Computed values

Al3UC3 (P6_3/mmc, #194) by r2SCAN+rVV10 -> volume 12.4 Å³/atom
ZrCl2 (Pnma, #62) by HSEsol -> volume 23.9 Å³/atom; vs experiment: ZrCl2 (R3m): volume = 21.33 Å³/atom (diffraction)
ZnMnF4 (P21/c) by r2SCAN+U -> volume 12.3 Å³/atom
kagome V3KSb5 by r2SCAN+rVV10 -> volume 25.8 Å³/atom
SnNiLa (P2_13, #198) by DFT-r2SCAN -> volume 24.4 Å³/atom
Ba3CoC3N3 (P6_3/m, #176) by DFT-r2SCAN -> volume 20.6 Å³/atom
Bi3AuCa3Ba2 (P6_3/mcm, #193) by DFT-PBE -> volume 35.3 Å³/atom
KAlS2O8 (P-3m1, #164) by DFT-r2SCAN -> volume 13.5 Å³/atom; vs experiment: KAlS2O8 (P321): volume = 12.72 Å³/atom (diffraction)
NpOs2 (Fm-3m) by r2SCAN+rVV10 -> volume 19.4 Å³/atom; vs experiment: NpOs2 (Fd-3m): volume = 17.78 Å³/atom (diffraction)
ZrLi2S3 (C2/m, #12) by DFT-r2SCAN -> volume 18.1 Å³/atom
TlNaS2 (Pna2_1, #33) by DFT-r2SCAN -> volume 28.3 Å³/atom
ZrO2 (P4_2/m, #84) by DFT-PBE -> volume 20.4 Å³/atom; vs experiment: ZrO2 (P21/c): volume = 11.73 Å³/atom (298 K, diffraction)
Ga4Ni3 (P4/mmm, #123) by DFT-r2SCAN -> volume 13.1 Å³/atom; vs experiment: Ga4Ni3 (Ia-3d): volume = 13.27 Å³/atom (diffraction)
AlLiRb2F6 (Fm-3m, #225) by DFT-r2SCAN -> volume 13.2 Å³/atom
Rb2CuRhCl6 (Cc), no spin by HSEsol -> volume 24.1 Å³/atom
CrPSe3 (Cmc2_1, #36) by DFT-r2SCAN -> volume 23.2 Å³/atom
Cu2IO6 (C2/c, #15) by r2SCAN+rVV10 -> volume 10.8 Å³/atom
NiHfBC (Cmcm, #63) by DFT-r2SCAN -> volume 10.5 Å³/atom
NbLiF6 (R-3, #148) by DFT-r2SCAN -> volume 13.3 Å³/atom
OsCoLaB2 (I-4m2, #119) by DFT-r2SCAN -> volume 14.8 Å³/atom
LiSiB (F-43m, #216) by DFT-HSE06 -> volume 11.0 Å³/atom
V2Ca3O8 (C2/m, #12) by DFT-r2SCAN -> volume 12.9 Å³/atom
ZnYSi (I4_1md, #109) by DFT-r2SCAN -> volume 19.6 Å³/atom
SnPdTh (F-43m, #216) by DFT-r2SCAN -> volume 26.0 Å³/atom